Computed values

At the rSCAN level, a two-dimensional structure of SnNbSe4 shows a near-Fermi-level density of states (DOS, window half-width ≈ 0.2 eV) of 0.459 states/eV per atom. According to PBEsol, γ-TiCu (space group P4/nmm) (+1% biaxial strain in the (100) plane, other dimensions held) has a ⟨dNN⟩ of 2.585 Å, a distance from titanium to the closest atom in its first coordination shell of 2.626 Å and a first-shell Ti bond distance (max.) of 3.158 Å. According to PBEsol, GaCuO2 (space group R3m, #160) (biaxially strained by -3% in the (0001) plane) has an out-of-plane strain normal to (0001) of 4.019 %. According to PET-OMat-S (machine-learned potential), AlGa2As3 (space group Cm, #8) has a compression modulus of 62 GPa. According to PBEsol, Ni (space group Cmcm, #63) has a calculated band gap Eg of 0.00 eV. In the lab, Ni (phase not stated) shows a band gap of 0 eV (a metal, no gap). According to r2SCAN, B2 AuMn (space group Pm-3m, #221) (biaxially strained by -1.5% in the (111) plane) has a magnetization M of 0.00 μB/atom. According to PET-OMat-S (machine-learned potential), Ge7Sn5 (space group R3) has a G_Hill of 29.98 GPa, a VRH Young's modulus of 74.22 GPa, an elastic stiffness constant C11 of 90.93 GPa, an elastic stiffness constant C12 of 30.20 GPa, an elastic stiffness constant C13 of 19.40 GPa and an elastic stiffness constant C33 of 104.8 GPa. According to LAK, Mo2SSeTe2 (space group P3m1, #156) (remark: doubtful: the gap is so narrow that the bands may be crossed or inverted) has a calculated band gap Eg of 0.10 eV. At the PBEsol level, Ru3MoTi2Si3 (space group Amm2, #38) shows a near-Fermi-level density of states (DOS, window half-width ≈ 0.2 eV) of 0.758 states/eV per atom. According to SevenNet-0 (machine-learned potential), AlCoRuNb (space group P4mm, #99) (biaxially strained by -0.8% in the (001) plane) (remark: doubtful: it relaxed to a cell whose proportions differ from the given one's by over 8%; without LO-TO splitting) has a highest optical phonon frequency at Γ of 315 cm-1. At the PBE level, NbTaLu2O8 (space group C2, #5) (remark: doubtful) shows an electron effective mass of 3.07 m0. According to GW (G0W0 from PBE), Mg4H2O5 (space group P-3m1, #164) (+1.5% uniaxial strain parallel to [1-100]) has a calculated band gap Eg of 6.83 eV. At the PET-OMat-S (machine-learned potential) level, Al4Cu3Ni (space group Pmmm, #47) (+1.2% uniaxial strain parallel to [100]) shows an E_strain of 0.126 meV per atom and a longitudinal stress in uniaxial tension (+) or compression (−) of 0.255 GPa. According to PET-OMat-S (machine-learned potential), Co3Ti3SiGe2 (space group P-62m, #189) has a minimum optical phonon frequency ω_min at the Γ point (imaginary modes negative) of 42.10 cm-1. At the GW (G0W0 from PBE) level, rock-salt SrTe (+1% uniaxial strain parallel to [111]) shows a calculated direct gap Eg,dir of 3.661 eV. When unstrained SrTe (Fm-3m) is measured, the smallest direct gap is 3.6 eV (optical spectroscopy). According to GFN1-xTB (tight binding), 2H-SiC (space group P63mc) (-1% uniaxial strain along [1-100]) has an E_strain of 1.256 meV per atom and a longitudinal stress in uniaxial tension (+) or compression (−) of -3.543 GPa. According to PBE, CrCsP2Se7 (space group C2, #5) (+1% uniaxial strain parallel to [100]) has a volume of 31.9 Å3/atom. At the SevenNet-l3i5 (machine-learned potential) level, Ni3MnN (space group P4/mmm, #123) shows a formation energy from the elements of -0.05 eV atom⁻¹. At the GFN1-xTB (tight binding) level, NbW3SSe7 (space group P3m1, #156) shows a calculated band gap Eg of 0.00 eV. According to LDA, NbTaCN (space group Pmm2, #25) (using the TaWCN cell parameters) has a near-Fermi-level density of states (DOS, window half-width ≈ 0.2 eV) of 0.514 states/eV per atom and an average Fermi velocity of 3.860 10⁵ m/s. At the PBE level, Al2MgN2 (space group R-3m, #166) shows a calculated band gap Eg of 0.72 eV. At the PBEsol level, InAu4Sb (space group F-43m, #216) shows a lattice parameter a of 7.851 Å, a crystal density of 14.06 g/cc, a ⟨dNN⟩ of 2.935 Å, a distance from antimony to the closest atom in its first coordination shell of 3.255 Å and a first-shell Sb bond distance (max.) of 3.400 Å. According to r2SCAN, ZrTiBa2O6 (space group P4/mmm, #123) (remark: doubtful) has a harmonic mean of the directional hole effective masses of 1.353 m0. According to PBEsol, Mo2HfN3 (space group Cm, #8) has a near-Fermi-level density of states (DOS, window half-width ≈ 0.4 eV) of 0.293 states/eV per atom and an energy relative to the C2/m ordering with 33% unlike pairs of -29.05 meV per atom. At the r2SCAN level, NiCoHfSi2 (space group I-4m2, #119) shows a near-Fermi-level density of states (DOS, window half-width ≈ 0.4 eV) of 0.640 states/eV per atom. According to PBE0@PBE, GaInPAs (space group Cm, #8) has a calculated direct gap Eg,dir of 1.781 eV. According to HSE06, a two-dimensional structure of AlI3 has a calculated band gap Eg of 3.36 eV. According to PBEsol, Ti2NbHfO8 (space group Cmmm, #65) has a volume of 11.3 Å3/atom. At the MACE-MPA-0 (machine-learned potential) level, RbLaIrO4 (space group I4mm) (-1% biaxial strain in the (100) plane) shows an E_strain of 2.173 meV per atom and a mean in-plane stress (negative in compression) of -2.416 GPa. At the PBE0@PBE level, ordered Ge0.25Si0.75 (space group P3m1, #156) (biaxially strained by -1.2% in the (0001) plane) shows a calculated direct gap Eg,dir of 1.981 eV. At the PBEsol level, ilmenite SnMgO3 (biaxially strained by -0.5% in the (0001) plane) shows an electron effective mass of 0.29 m0. According to PET-OMat-S (machine-learned potential), HfNbSi2 (space group Pmmm) has a compression modulus of 142 GPa.